Q: What does HSE06 give for the (100) surface of In5P3As2 (space group I-4m2) (8.4 Å film)?
A: The calculated energy band gap is 1.80 eV.
Measurements on In5P3As2 (alloy, F-43m) find a band gap of 0.93 eV (film, 4 K, photoluminescence).